Computed values

| crystal | symmetry | system | theory | volume [Å³ per atom] | lab value |
|---|---|---|---|---|---|
| Li2BeC2O6 | No. 1 | - | DFT-HSE06 | 9.8 | - |
| barium zincate | No. 152 | - | DFT-HSE06 | 16.8 | volume = 16.84 Å³/atom (diffraction) |
| MnCoSr2O5 | No. 123 | - | DFT-r2SCAN | 12.5 | - |
| τ-boride Ni20Ti3B6 | - | - | DFT-r2SCAN | 9.8 | - |
| CaC2O5 | No. 9 | - | DFT-r2SCAN | 11.1 | - |
| CmHf2Ta2C5 | No. 12 | - | DFT-r2SCAN | 12.6 | - |
| Ag2FeGeSe4 | Pmn21 | - | DFT-r2SCAN | 24.8 | - |
| Hf3Ni2Os3B2 | Pbam | - | DFT-r2SCAN | 13.5 | - |
| NaCa2TiO4 | Cmmm | - | DFT-r2SCAN | 12.4 | - |
| AuPbI7 | No. 15 | - | DFT-PBE | 96.4 | - |
| Mn3K2S4 | No. 21 | - | DFT-PBEsol | 20.9 | - |
| potassium calcium chloride | No. 161 | - | r²SCAN+rVV10 | 28.9 | - |
| MoVNaCl6 | No. 149 | - | DFT-PBE | 26.7 | - |
| OsFeMnNaO6 | No. 146 | - | DFT-r2SCAN | 10.5 | - |
| ReB2-type manganese diboride | No. 194 | no spin | DFT-PBE | 7.7 | MnB2 (P6/mmm): volume = 7.92 Å³/atom (diffraction) |
| Sr2ZnOsO6 | I4/m | - | DFT-r2SCAN | 12.3 | - |
| GdKCs2Cl6 | No. 14 | - | DFT-PBE | 36.7 | - |
| MoSi2O9As | No. 68 | - | r²SCAN+U | 13.0 | - |
| Mo2La2BaO3N4 | No. 139 | - | DFT-r2SCAN | 13.8 | - |
| PbMgRbCs | No. 129 | - | DFT-r2SCAN | 52.6 | - |
| Mg(ClO4)2·2H2O | No. 12 | - | r²SCAN+D3 | 10.9 | - |
| BeFe2W | No. 225 | - | DFT-PBEsol | 11.0 | - |
| BeRb2O2 | No. 72 | - | DFT-r2SCAN | 17.0 | - |
| Rh4Mn2Se3S5 | No. 160 | - | DFT-r2SCAN | 19.0 | - |
| K2MgCdBr6 | P21/m | - | DFT-r2SCAN | 29.5 | - |
| PtIrCo6 | No. 225 | - | DFT-r2SCAN | 12.1 | - |
| sodium ferrite | No. 33 | - | DFT-HSE06 | 13.6 | volume = 13.60 Å³/atom (diffraction) |
| thallium(I) orthoborate | No. 176 | - | HSEsol | 19.4 | volume = 20.09 Å³/atom (diffraction) |
| CuTlS | No. 129 | - | DFT-r2SCAN | 21.3 | - |
| LiCuThSe3 | Cmcm | - | DFT-HSE06 | 26.9 | - |
| ZnCl2 | Pa-3 | - | DFT-r2SCAN | 19.1 | ZnCl2 (P21/c): volume = 25.33 Å³/atom (diffraction) |
| W2Mn3Cl12 | No. 12 | - | r²SCAN+U+rVV10 | 25.0 | - |